GaAlN2 (P3m1); PW91; cell volume per atom: 11 Å³/atom
Ni3CoSi4 (Pm), +3% equibiaxial strain in (010); GGA-PBEsol; cell volume per atom: 12 Å³/atom
InZnScO4 (R3m), +1% equibiaxial strain in (0001); SevenNet-l3i5 (machine-learned potential); cell volume per atom: 13 Å³/atom
CuBaTeF (P4/nmm); PET-MAD-S 1.6+D3(BJ) (machine-learned potential); cell volume per atom: 22 Å³/atom
Ag3CuNi2Sn2 (Pm); GGA-PBEsol; cell volume per atom: 16 Å³/atom
gamma-WO3; GGA-PBE; cell volume per atom: 14 Å³/atom [measured: volume 13.22 Å³/atom (diffraction)]
SnPbTe2 (R-3m); r²SCAN; cell volume per atom: 33 Å³/atom
CuPt-ordered In2PAs, +0.5% strain applied along the [0001] axis; GFN1-xTB (tight binding); cell volume per atom: 27 Å³/atom
CaSrO2 (P4/mmm); rigid-ion Morse (force field); cell volume per atom: 15 Å³/atom
PdCu2AuSn2 (I4mm); PET-OMat-S (machine-learned potential); cell volume per atom: 18 Å³/atom
Sb2Te3 (R-3m), -1.5% equibiaxial strain in (0001); r²SCAN+rVV10; cell volume per atom: 33 Å³/atom [measured: unstrained Sb2Te3 (R-3m): volume 31.24 Å³/atom (diffraction)]
α-GeTe (R3m), +3% equibiaxial strain in (0001); MACE-MPA-0 (machine-learned potential); cell volume per atom: 29 Å³/atom [measured: unstrained GeTe (Fm-3m): volume 27.27 Å³/atom (diffraction)]